Simulation summary

fcc Ir by WC => volume per atom 14.2 Å3/atom; vs experiment: volume 14.15 Å³/atom (diffraction)
ordered MnPS$_{1.5}$Te$_{1.5}$, atomically thin sheet, both in-plane lattice constants changed by +4% by GGA-PBE (remark: doubtful) => electron work function 5.02 eV
anti-Ruddlesden-Popper Ca$_{4}$Sb$_{2}$O [I4/mmm] by GGA-PBEsol => E$_{form}$ -1.77 eV per atom
MoTiCa2O6 [Fm-3m] by GGA-PBE => volume per atom 12.1 Å3/atom
ordered In$_{0.875}$Ga$_{0.125}$As$_{0.125}$Sb$_{0.875}$ [R3m], uniaxial strain ε = +1.2% along [0001] by PET-OMat-S (machine-learned potential) => volume per atom 35.1 Å3/atom
Sb$_{3}$Se$_{2}$S [P$\bar{3}$m1] by PET-MAD-S 1.6 (machine-learned potential) (remark: without LO-TO splitting) => highest optical phonon frequency at Γ 197 cm^-1
BiSbSeTe2, sheet, +3.2% uniaxial strain in its plane, at right angles to a shortest lattice vector by GGA-PBE (remark: doubtful) => electron affinity 4.79 eV
rocksalt CaSe by GGA-PBEsol (remark: without LO-TO splitting) => highest optical phonon frequency at Γ 182 cm^-1; vs experiment: highest zone-centre phonon 168 cm⁻¹ (single crystal, infrared reflection)
Cu2SnBi [P-6m2] by PET-OMat-S (machine-learned potential) => E$_{form}$ 0.06 eV per atom
Ga$_{5}$AlP$_{6}$ [Cm], uniaxial strain ε = -2% along [010] by GGA-PBE => volume per atom 20.6 Å3/atom
NiPS$_{3}$ [C2/m] by DFT-LDA => volume per atom 17.0 Å3/atom
ordered AlSb$_{0.75}$P$_{0.25}$ [P$\bar{4}$3m], at the lattice parameters of Ga$_{4}$Sb$_{3}$P by GGA-PBEsol => bulk modulus 67 GPa
HfSiC2 [P63mc], on the lattice of TiSiC2 by PET-OMat-S (machine-learned potential) => frequency of the lowest Γ-point optical mode (negative values denote imaginary frequencies) -30.29 cm^-1
HgBe$_{2}$S$_{2}$Se [Imm2] by HSE06@PBE => calculated E$_{g}$^dir 2.112 eV
Zr3Si3N8 [R-3m] by PET-OMat-S (machine-learned potential) => elastic modulus C$_{44}$ 52.35 GPa, ν$_{H}$ 0.367, longitudinal wave speed c$_{L}$ in a polycrystal 7.627 km/s, transverse acoustic velocity v$_{T}$ in polycrystalline form 3.497 km/s, Debye temperature Θ$_{D}$ from the average sound velocity 525.8 K
chalcopyrite CuGaTe2 [I-42d] by WC => elastic modulus C$_{33}$ 78.70 GPa, elastic modulus C$_{44}$ 35.14 GPa, ν$_{H}$ 0.300, longitudinal wave speed c$_{L}$ in a polycrystal 3.917 km/s, transverse acoustic velocity v$_{T}$ in polycrystalline form 2.093 km/s, Debye temperature Θ$_{D}$ from the average sound velocity 230.4 K; vs experiment: longitudinal speed of sound 3.98 km/s (roughly, by ultrasonic pulses), transverse speed of sound 2.115 km/s (polycrystal, ultrasonic pulse-echo), Debye temperature 182 K (chalcopyrite)